DFT results

Crystal & Space group & Theory & Result & expt. \\
\hline
S3 Ti1 & P2₁/m & r²SCAN+rVV10, harmonic & highest Γ-point phonon frequency including LO-TO splitting 569 cm⁻¹ & - \\
triclinic CuWO₄ & - & vdW-DF2 & formation energy per atom -1.92 eV per atom & formation enthalpy -1105 kJ/mol (298 K) \\
C15 PrPt₂ & - & vdW-DF2 & a-axis length 8.086 Å & a = 7.709 Å \\
cubic CoO & Fm3̄m & rVV10 & volume per atom 9.4 Å³ per atom & volume 9.68 Å³/atom (diffraction) \\